r2SCAN gives O as a dilute alloying solute in rock salt manganese mononitride (Fm-3m, #225) a heat of solution of oxygen on the nitrogen sublattice of -2.96 eV, a solution energy of O on the N site at saturation of 0.27 eV and a misfit volume of substitutional oxygen on the nitrogen sublattice of 2.9 Å3.
the study of doping limits (r2SCAN, against HSE06's band edges) gives orthorhombic Y2Ti3O8Cl2 (Pbcn, #60) a CBM energy minus n-type Fermi-level pinning energy of -0.09 eV.
HSE06 predicts that double perovskite LiLa2MoO6 has a cell volume per atom of 12.6 Å³ per atom. Experiment gives it a volume of 12.54 Å³/atom (295 K, diffraction).
PBEsol predicts that O'3-sodium nickelate has a ΔHf of -1.16 eV atom⁻¹.